First-principles data

1. triclinic HgV2P4O14 (P-1, No. 2), -1% biaxial strain parallel to (010): r2SCAN longest distance from V to its first shell of neighbours 2.079 Å
2. cubic ordered ZnTe0.25Se0.75 (P-43m, No. 215): r2SCAN theoretical smallest direct gap 1.575 eV
3. Cs2CaH2Cl2 (P4/mmm), on the lattice of Rb2CaH2Cl2: r2SCAN+D3(BJ) mean distance to the nearest neighbour 2.695 Å, mean distance from the Cs site to its 8 nearest neighbours 3.267 Å
4. 2H-WS2 (P63/mmc): r2SCAN+rVV10 elastic constant C33 50.78 GPa, elastic constant C44 16.36 GPa, Poisson's ratio (Hill average) 0.216
5. trigonal zirconium tantalum carbide ZrTa5C6 (P-3m1, No. 164): PET-OMat-S (machine-learned potential) volume 11.5 Å³ per atom
6. rhombohedral ordered Cd0.8Hg0.2Te (R3m, No. 160): PET-OMat-S (machine-learned potential) volume 36.5 Å³ per atom
7. β-tin Si (I41/amd), +4.5% uniaxial strain along [110]: PBEsol lattice constant a 4.867 Å, lattice constant c 2.583 Å, density 3.052 g/cm³, mean distance to the nearest neighbour 2.518 Å, shortest distance from Si to its first shell of neighbours 2.518 Å, longest distance from Si to its first shell of neighbours 2.583 Å [experiment: unstrained Si (Fd-3m): density 2.33 g/cm³ (bulk)]
8. NaV4BiO8 (R3m): SevenNet-0 (machine-learned potential) (remark: doubtful: it relaxed to a cell whose proportions differ from the given one's by over 8%) lowest optical phonon at the zone centre (negative if imaginary) 91.97 cm⁻¹
9. orthorhombic titanium oxide TiO2 (Pnma, No. 62), +4.5% biaxial (010) strain at constant perpendicular cell length: PBEsol (remark: doubtful: the cells may differ in a second way, such as a distortion that only some of them made, so their differences needn't come from the stated change) theoretical smallest direct gap 2.636 eV [experiment: unstrained TiO2 (anatase, I41/amd): smallest direct gap 3.98 eV (experiment quoted from earlier work)]
10. Hf6CN5 (P-3m1), +0.5% uniaxial strain along [1-100]: r2SCAN+rVV10 theoretical band gap 0.00 eV
11. trigonal strontium hafnium tin oxide Sr3Hf2SnO9 (P-3m1, No. 164), -1.6% biaxial strain parallel to (0001): WC hole mass (harmonic mean over directions) 1.173 m_e
12. Na3As-type Na3Sb: PET-OMat-S (machine-learned potential) (remark: without LO-TO splitting) highest zone-center phonon frequency 190 cm⁻¹